{"compound": "lanthanum aluminate", "space_group": "P21/m", "method": "GGA-PBEsol", "shear modulus (VRH average) [GPa]": 60.08, "Young's modulus E in the Hill approximation [GPa]": 155.5, "Poisson's ratio (Voigt–Reuss–Hill average)": 0.294, "v_L (polycrystal) [km s⁻¹]": 6.340, "transverse wave speed c_T in a polycrystalline solid [km s⁻¹]": 3.425}
{"compound": "BaRh2GeAs", "space_group": "I4mm", "method": "MACE-MPA-0 (machine-learned potential)", "shear modulus (VRH average) [GPa]": 36.27, "Young's modulus E in the Hill approximation [GPa]": 93.07, "C11 [GPa]": 131.2, "C12 [GPa]": 54.66, "C13 [GPa]": 53.58, "C33 [GPa]": 79.22}
{"compound": "hafnium niobium phosphide HfNb3P2", "space_group": "I4mm", "method": "PET-OMAD-S (machine-learned potential)", "shear modulus (VRH average) [GPa]": 38.90, "Young's modulus E in the Hill approximation [GPa]": 108.9, "C11 [GPa]": 201.8, "C12 [GPa]": 201.4, "C13 [GPa]": 120.5, "C33 [GPa]": 358.6}
{"compound": "HfZrZnN", "space_group": "C2/m", "method": "PET-OMat-S (machine-learned potential)", "shear modulus (VRH average) [GPa]": 75.81, "Young's modulus E in the Hill approximation [GPa]": 189.3, "maximum zone-centre vibrational frequency of the computational cell [cm-1]": 522.5, "energy of mixing ΔE_mix (reference states: Hf2ZnN and Zr2ZnN, both in space group R-3m) [meV/atom]": -2.492, "Poisson's ratio (Voigt–Reuss–Hill average)": 0.249, "v_L (polycrystal) [km s⁻¹]": 4.991}
{"compound": "magnesium yttrium telluride MgY2Te4", "space_group": "R-3m", "method": "PET-MAD-S 1.6+D3(BJ) (machine-learned potential)", "shear modulus (VRH average) [GPa]": 17.48, "Young's modulus E in the Hill approximation [GPa]": 43.57, "C11 [GPa]": 69.60, "C12 [GPa]": 17.00, "C13 [GPa]": 13.56, "C33 [GPa]": 39.70}
{"compound": "intermetallic Ca2AuCu", "space_group": "Amm2", "method": "PET-MAD-S 1.6 (machine-learned potential)", "shear modulus (VRH average) [GPa]": 19.14, "Young's modulus E in the Hill approximation [GPa]": 50.04, "Poisson's ratio (Voigt–Reuss–Hill average)": 0.307, "v_L (polycrystal) [km s⁻¹]": 3.449, "transverse wave speed c_T in a polycrystalline solid [km s⁻¹]": 1.818, "θ_D from elastic constants [K]": 208.6}
{"compound": "Cs2Cd2SnTe4", "space_group": "C2/m", "method": "PET-MAD-S 1.6 (machine-learned potential)", "shear modulus (VRH average) [GPa]": 11.41, "Young's modulus E in the Hill approximation [GPa]": 28.46, "Poisson's ratio (Voigt–Reuss–Hill average)": 0.248, "v_L (polycrystal) [km s⁻¹]": 2.524, "transverse wave speed c_T in a polycrystalline solid [km s⁻¹]": 1.462, "θ_D from elastic constants [K]": 142.8}
{"compound": "Y2ZnIn3", "space_group": "Cm", "method": "SevenNet-0 (machine-learned potential)", "shear modulus (VRH average) [GPa]": 10.73, "Young's modulus E in the Hill approximation [GPa]": 30.36, "Poisson's ratio (Voigt–Reuss–Hill average)": 0.415, "v_L (polycrystal) [km s⁻¹]": 3.319, "transverse wave speed c_T in a polycrystalline solid [km s⁻¹]": 1.264, "θ_D from elastic constants [K]": 147.5}
{"compound": "intermetallic Cu3In2", "space_group": "P-3m1", "method": "MACE-MPA-0 (machine-learned potential)", "shear modulus (VRH average) [GPa]": 13.66, "Young's modulus E in the Hill approximation [GPa]": 38.78, "C11 [GPa]": 106.0, "C12 [GPa]": 78.08, "C13 [GPa]": 56.39, "C33 [GPa]": 130.2}
{"compound": "HgZnSn2Sb4", "space_group": "I-4", "method": "PET-OMat-S (machine-learned potential)", "shear modulus (VRH average) [GPa]": 15.67, "Young's modulus E in the Hill approximation [GPa]": 41.08, "C11 [GPa]": 47.31, "C12 [GPa]": 30.25, "C13 [GPa]": 30.24, "C33 [GPa]": 49.11}
{"compound": "intermetallic Y6NiPdAg4", "space_group": "C2/m", "method": "MACE-MPA-0 (machine-learned potential)", "shear modulus (VRH average) [GPa]": 29.52, "Young's modulus E in the Hill approximation [GPa]": 77.60, "maximum zone-centre vibrational frequency of the computational cell [cm-1]": 135.2, "energy of mixing ΔE_mix (reference states: Y3PdAg2 and Y3NiAg2, both in space group P-3m1) [meV/atom]": -0.283, "Poisson's ratio (Voigt–Reuss–Hill average)": 0.314, "v_L (polycrystal) [km s⁻¹]": 4.019}
{"compound": "hafnium niobium nitride HfNb5N6", "space_group": "P-6m2", "method": "MACE-MPA-0 (machine-learned potential)", "shear modulus (VRH average) [GPa]": 180.8, "Young's modulus E in the Hill approximation [GPa]": 461.4, "C11 [GPa]": 581.7, "C12 [GPa]": 191.9, "C13 [GPa]": 243.9, "C33 [GPa]": 565.3}
{"compound": "BaTiNiAs2", "space_group": "I-4m2", "method": "PET-OMat-S (machine-learned potential)", "shear modulus (VRH average) [GPa]": 29.87, "Young's modulus E in the Hill approximation [GPa]": 76.94, "C11 [GPa]": 103.6, "C12 [GPa]": 38.84, "C13 [GPa]": 45.79, "C33 [GPa]": 78.55}
{"compound": "Cu2CdSnSeTe3", "space_group": "Cm", "method": "MACE-MPA-0 (machine-learned potential)", "shear modulus (VRH average) [GPa]": 15.49, "Young's modulus E in the Hill approximation [GPa]": 41.49, "Poisson's ratio (Voigt–Reuss–Hill average)": 0.339, "v_L (polycrystal) [km s⁻¹]": 3.333, "transverse wave speed c_T in a polycrystalline solid [km s⁻¹]": 1.645, "θ_D from elastic constants [K]": 177.5}
{"compound": "intermetallic Ba3MgAg2", "space_group": "P4/mmm", "method": "PET-MAD-S 1.6 (machine-learned potential)", "shear modulus (VRH average) [GPa]": 11.84, "Young's modulus E in the Hill approximation [GPa]": 30.61, "C11 [GPa]": 37.50, "C12 [GPa]": 17.02, "C13 [GPa]": 19.50, "C33 [GPa]": 34.45}
{"compound": "hcp iron", "method": "GGA-PBEsol", "remark": "doubtful: two programs disagree under PBEsol", "shear modulus (VRH average) [GPa]": 209.7, "Young's modulus E in the Hill approximation [GPa]": 518.5, "C11 [GPa]": 610.8, "C33 [GPa]": 680.8, "Poisson's ratio (Voigt–Reuss–Hill average)": 0.236, "v_L (polycrystal) [km s⁻¹]": 8.006, "experimental value": "Fe (Im-3m): Poisson's ratio = 0.29 (polycrystal, 295 K); Fe (bcc, Im-3m): Young's modulus = 200 GPa (average), longitudinal speed of sound = 5912 m/s (polycrystal); Fe (α, Im-3m): shear modulus = 82 GPa (293 K)"}
{"compound": "BAl6P6As", "space_group": "R3m", "method": "PET-MAD-S 1.6 (machine-learned potential)", "shear modulus (VRH average) [GPa]": 49.41, "Young's modulus E in the Hill approximation [GPa]": 124.0, "C11 [GPa]": 151.7, "C12 [GPa]": 51.67, "C13 [GPa]": 41.61, "C33 [GPa]": 184.5}
{"compound": "potassium sodium tantalum oxide KNaTa2O6", "space_group": "Fm-3m", "method": "GGA-PBEsol", "shear modulus (VRH average) [GPa]": 123.5, "Young's modulus E in the Hill approximation [GPa]": 308.7, "C11 [GPa]": 464.8, "C12 [GPa]": 76.14, "C44 [GPa]": 90.43}
{"compound": "magnesium indium selenide Mg3In2Se6", "space_group": "R3", "method": "GGA-PBEsol", "shear modulus (VRH average) [GPa]": 13.48, "Young's modulus E in the Hill approximation [GPa]": 35.19, "C11 [GPa]": 45.64, "C12 [GPa]": 22.26, "C13 [GPa]": 19.07, "C33 [GPa]": 60.35}
{"compound": "yttrium indium copper telluride YInCu2Te4", "space_group": "P2/m", "method": "GGA-PBEsol", "shear modulus (VRH average) [GPa]": 19.57, "Young's modulus E in the Hill approximation [GPa]": 50.88, "Poisson's ratio (Voigt–Reuss–Hill average)": 0.300, "v_L (polycrystal) [km s⁻¹]": 3.242, "transverse wave speed c_T in a polycrystalline solid [km s⁻¹]": 1.734, "θ_D from elastic constants [K]": 192.6}
{"compound": "AgLiCdSiS4", "space_group": "I-4", "method": "MACE-MPA-0 (machine-learned potential)", "shear modulus (VRH average) [GPa]": 17.39, "Young's modulus E in the Hill approximation [GPa]": 46.18, "C11 [GPa]": 63.26, "C12 [GPa]": 42.20, "C13 [GPa]": 34.71, "C33 [GPa]": 55.42}
{"compound": "InGeSb2", "space_group": "R-3m", "method": "PET-OMat-S (machine-learned potential)", "shear modulus (VRH average) [GPa]": 13.76, "Young's modulus E in the Hill approximation [GPa]": 37.80, "C11 [GPa]": 73.82, "C12 [GPa]": 37.98, "C13 [GPa]": 38.69, "C33 [GPa]": 70.84}
{"compound": "CdHgZn4Se6", "space_group": "P3m1", "method": "PET-OMat-S+D3(BJ) (machine-learned potential)", "shear modulus (VRH average) [GPa]": 20.20, "Young's modulus E in the Hill approximation [GPa]": 54.11, "C11 [GPa]": 81.24, "C12 [GPa]": 43.37, "C13 [GPa]": 37.74, "C33 [GPa]": 107.6}
{"compound": "intermetallic Cu8Co", "space_group": "I4/mmm", "method": "PET-OMat-S (machine-learned potential)", "shear modulus (VRH average) [GPa]": 52.87, "Young's modulus E in the Hill approximation [GPa]": 141.6, "C11 [GPa]": 235.1, "C12 [GPa]": 76.16, "C13 [GPa]": 129.2, "C33 [GPa]": 183.1}